trigonal Pt₃Au₂Cu (space group No. 164), -1% uniaxial strain parallel to [1-100] by DFT-PBEsol (remark: without LO-TO splitting) → highest Γ-point phonon frequency 245 1/cm
stannite Cu₂ZnSnSe₄, -2% (110) biaxial strain by PET-OMAD-S (machine-learned potential) → cell volume per atom 22.1 Å^3/atom [experiment: unstrained Cu2ZnSnSe4 (I-42m): volume = 22.93 Å³/atom (diffraction)]
rhombohedral ordered GaP₀.₂As₀.₆Sb₀.₂ (space group No. 160) by PET-OMat-S (machine-learned potential) (remark: without LO-TO splitting) → highest Γ-point phonon frequency 337 1/cm
tetragonal Mg₂AgAlTe₄ (space group No. 121) by DFT-PBEsol → calculated electronic band gap 1.66 eV
rhombohedral Ba₂PCl (space group No. 166) by GW (G0W0 from PBE) → calculated smallest direct gap 2.034 eV
orthorhombic Hf₄AuZn (space group No. 65) by MACE-MPA-0 (machine-learned potential) (remark: without LO-TO splitting) → highest Γ-point phonon frequency 148 1/cm
GeSi3 (space group C2/m) by DFT-HSE06 → calculated electronic band gap 1.06 eV
monoclinic ordered CsNa₁.₅Li₀.₅Sb₀.₅As₀.₅ (space group No. 6) by DFT (LDA) → lowest zone-centre optic mode frequency (negative when imaginary) 32.43 1/cm